Simulation summary

## Zr6RhAs2 (P31m)
r²SCAN results
cell parameter a: 7.589 Å
lattice constant c: 3.604 Å

## orthorhombic Al5 Ga2 N7 (Imm2), point defect C_{N} (site 2 of 4), 14.3% C doping
r²SCAN results
cell parameter a: 3.088 Å
lattice constant b: 22.05 Å
lattice constant c: 4.509 Å
mean distance between the dopant and its 4 nearest neighbours: 2.007 Å
lattice volume change on a per-atom basis: 2.558 %

## monoclinic Se1 Y3 (C2/m)
r²SCAN results
cell parameter a: 6.599 Å
lattice constant b: 3.811 Å
lattice constant c: 9.793 Å
D_calc: 4.784 g/cm^3
average nearest-neighbor distance ⟨dNN⟩: 3.067 Å
average distance from Y to its 6 nearest neighbors: 3.398 Å

## rhombohedral O9 Te4 (R-3), point defect Zr_{Te} (6-fold site), 1 out of 8
r2SCAN+rVV10 results
cell parameter a: 9.469 Å
lattice constant c: 14.12 Å
mean distance between the dopant and its 6 nearest neighbours: 2.083 Å
lattice volume change on a per-atom basis: 0.593 %

## YHBrI (P-6m2), La substituting for Y (site 2 of 2), 1 in 8
r2SCAN+D3(BJ) results
cell parameter a: 3.935 Å
lattice constant c: 14.77 Å
mean distance between the dopant and its 3 nearest neighbours: 2.358 Å
lattice volume change on a per-atom basis: 1.648 %

## Mo5Ge3C (P63/mcm), Si substituting for C, 1 in 4
r²SCAN results
cell parameter a: 7.422 Å
lattice constant c: 5.404 Å
mean distance between the dopant and its 6 nearest neighbours: 2.417 Å
lattice volume change on a per-atom basis: 2.094 %

## hexagonal Cu1 Ni1 O2 (P63/mmc), point defect Mn_{Ni}, 1 out of 8
r²SCAN results
cell parameter a: 2.922 Å
lattice constant c: 11.29 Å
mean distance between the dopant and its 6 nearest neighbours: 1.914 Å
lattice volume change on a per-atom basis: 0.844 %

## cubic Ga2 N1 Ta3 (P4132)
r²SCAN results
cell parameter a: 6.980 Å
D_calc: 13.60 g/cm^3
average nearest-neighbor distance ⟨dNN⟩: 2.320 Å
minimum atomic pair distance r_min: 2.185 Å

## kagome-staircase Ni3V2O8
HSE06 results
cell parameter a: 5.930 Å
lattice constant b: 11.38 Å
lattice constant c: 8.235 Å
lab value: a = 5.933, b = 11.385, c = 8.239 Å (diffraction, on the paper's own axes)

## rhombohedral Fe3 Te8 (R-3), vanadium at the iron position, 1 out of 9
r²SCAN results
cell parameter a: 9.267 Å
lattice constant c: 11.09 Å
mean distance between the dopant and its 6 nearest neighbours: 2.755 Å
lattice volume change on a per-atom basis: 1.488 %

## TiNb5Ge3 (R3)
PBEsol results
cell parameter a: 5.713 Å
lattice constant c: 16.83 Å
D_calc: 7.649 g/cm^3
average nearest-neighbor distance ⟨dNN⟩: 2.602 Å
average distance from Nb to its 6 nearest neighbors: 2.700 Å

## Ti3InN (Pm-3m), Bi substituting for In, 1 in 8
r²SCAN results
cell parameter a: 4.198 Å
mean distance between the dopant and its 12 nearest neighbours: 2.954 Å
lattice volume change on a per-atom basis: 1.251 %

## B2 FeSi, point defect Ti_{Si}, 1 out of 16
r²SCAN results
cell parameter a: 2.738 Å
mean distance between the dopant and its 8 nearest neighbours: 2.417 Å
lattice volume change on a per-atom basis: 1.162 %

## rhombohedral H1 Se2 V1 (R3m)
r2SCAN+D3(BJ) results
cell parameter a: 3.239 Å
lattice constant c: 19.67 Å
D_calc: 5.850 g/cm^3
average nearest-neighbor distance ⟨dNN⟩: 2.190 Å
average distance from Se to its 6 nearest neighbors: 2.512 Å

## cubic Co3 V1 (Pm-3m)
PBEsol results
cell parameter a: 3.466 Å
D_calc: 9.083 g/cm^3
average nearest-neighbor distance ⟨dNN⟩: 2.451 Å
minimum atomic pair distance r_min: 2.451 Å
lab value: a = 3.564 Å (polycrystal, X-ray diffraction)

## ZrNi2Si2 (I4/mmm), Ag substituting for Ni, 1 in 10
r²SCAN results
cell parameter a: 3.771 Å
lattice constant c: 9.764 Å
mean distance between the dopant and its 4 nearest neighbours: 2.407 Å
lattice volume change on a per-atom basis: 2.399 %

## cubic K2 N6 Ni1 O12 Sr1 (Fm-3)
r²SCAN results
cell parameter a: 10.43 Å
lab value: a = 10.506 Å (diffraction)

## monoclinic Cl3 Co1 (C2/m)
r2SCAN+rVV10 results
cell parameter a: 5.722 Å
lattice constant b: 9.908 Å
lattice constant c: 5.924 Å
D_calc: 3.433 g/cm^3
average nearest-neighbor distance ⟨dNN⟩: 2.238 Å
cell angle beta (conventional cell): 107.8 degrees

## 8H-ZnS, point defect F_{S} (site 3 of 4), 4.17% F doping
r²SCAN results
cell parameter a: 3.804 Å
lattice constant c: 24.84 Å
mean distance between the dopant and its 4 nearest neighbours: 2.232 Å
lattice volume change on a per-atom basis: -0.655 %

## trigonal Co1 Sc1 Zn1 (P31m), point defect Pt_{Co} (next to 6 Sc and 3 Zn), 1 out of 9
r²SCAN results
cell parameter a: 6.664 Å
lattice constant c: 3.585 Å
mean distance between the dopant and its 9 nearest neighbours: 2.716 Å
lattice volume change on a per-atom basis: 1.702 %

## Ga2Al4P3As3 (Cm), Si substituting for P (site 3 of 3), 1 in 6
r²SCAN results
cell parameter a: 20.51 Å
lattice constant b: 3.960 Å
lattice constant c: 6.841 Å
mean distance between the dopant and its 4 nearest neighbours: 2.429 Å
lattice volume change on a per-atom basis: 1.154 %

## tetragonal Al1 Mo1 Ru2 (P4/mmm)
r²SCAN results
cell parameter a: 2.976 Å
lattice constant c: 6.278 Å
D_calc: 9.707 g/cm^3
average nearest-neighbor distance ⟨dNN⟩: 2.605 Å
minimum atomic pair distance r_min: 2.584 Å

## trigonal ordered Cd0.125Hg0.25Zn0.625S (P3m1), point defect Cl_{S} (site 5 of 8), 1 out of 24
r²SCAN results
cell parameter a: 3.928 Å
lattice constant c: 26.42 Å
mean distance between the dopant and its 4 nearest neighbours: 2.658 Å
lattice volume change on a per-atom basis: 1.339 %

## B11 TiAu, point defect Ge_{Au}, 1 out of 16
r²SCAN results
cell parameter a: 3.330 Å
lattice constant c: 6.060 Å
mean distance between the dopant and its 14 nearest neighbours: 2.992 Å
lattice volume change on a per-atom basis: -0.199 %